Calculated properties

## calcium lanthanum cadmium silicide (CaLa₃Cd₄Si₄) (C2/m, no. 12)
PBEsol results
volume: 23.8 Å³/atom

## NiAs-type MgS
vdW-DF-C09 results
volume: 17.8 Å³/atom
expt.: MgS (Fm-3m): volume 17.61 Å³/atom (diffraction)

## GaAl₂P₂Sb (I-4m2, no. 119), (001) biaxial strain, ε = +1%
PET-OMat-S (machine-learned potential) results
volume: 24.0 Å³/atom

## rock-salt InSb
SCAN+rVV10 results
volume: 27.5 Å³/atom
expt.: InSb (F-43m): volume 33.98 Å³/atom (diffraction)

## ordered YPdCd₀.₅Hg₀.₅Ge₂ (C222, no. 21)
AM05 results
volume: 19.2 Å³/atom

## ordered Cd₀.₅Mg₀.₅S₀.₂₅Se₀.₇₅ (P3m1, no. 156)
HSE06 results
volume: 26.8 Å³/atom

## rubidium sodium platinum carbide (RbNaPtC₂) (P3m1, no. 156)
PET-MAD-S 1.6 (machine-learned potential) results
volume: 23.3 Å³/atom

## SbTaO₄ (Cmc2₁, no. 36)
PBEsol results
volume: 13.7 Å³/atom
expt.: SbTaO4 (Pnna): volume 13.37 Å³/atom (diffraction)

## CsCl-type PdLi (Pm-3m, no. 221)
MS2 results
volume: 12.6 Å³/atom
expt.: volume 13.19 Å³/atom (diffraction)

## lanthanum silver sulfide (La₅AgS₈) (F-43m, no. 216)
r²SCAN results
volume: 30.4 Å³/atom

## ZrInZn2 (P4/mmm)
r2SCAN-L results
volume: 18.3 Å³/atom

## intermetallic WCo₂Ga (P4/mmm, no. 123)
SG4 results
volume: 12.1 Å³/atom

## BiTeS2 (C2)
r2SCAN+D3(BJ) results
volume: 30.0 Å³/atom

## NbSbP₂O₁₀ (P4mm, no. 99), (001) biaxial strain, ε = -1.6%
PET-MAD-S 1.6 (machine-learned potential) results
volume: 11.4 Å³/atom

## ordered ZrS₀.₅Se₀.₅Te (Pm, no. 6)
rVV10 results
volume: 28.1 Å³/atom

## BPO₄ (F-43m, no. 216)
r²SCAN results
volume: 13.3 Å³/atom
expt.: BPO4 (P3121): volume 9.48 Å³/atom (diffraction)

## InGaS3 (Cmc21)
MACE-MPA-0+D3(BJ) (machine-learned potential) results
volume: 22.0 Å³/atom

## intermetallic Cu₃Al₅ (P-6m2, no. 187)
HSE06 results
volume: 14.3 Å³/atom

## intermetallic PtCu₃ (P6₃/mmc, no. 194)
LDA results
volume: 12.0 Å³/atom

## AlB₂N₃ (Cm, no. 8), (001) biaxial strain, ε = +2%
r2SCAN+rVV10 results
volume: 8.9 Å³/atom

## intermetallic Sc₃ZnAl₂ (P4/mmm, no. 123), (110) biaxial strain, ε = -1.5%
HSEsol results
volume: 18.1 Å³/atom

## Ti2V2W3 (R-3m)
PBEsol results
volume: 14.9 Å³/atom

## ordered InP₀.₅As₀.₂₅Sb₀.₂₅ (P3m1, no. 156)
PET-OMat-S (machine-learned potential) results
volume: 29.7 Å³/atom

## ordered K₀.₅Li₀.₅BeAs (P-3m1, no. 164)
PBEsol results
volume: 18.1 Å³/atom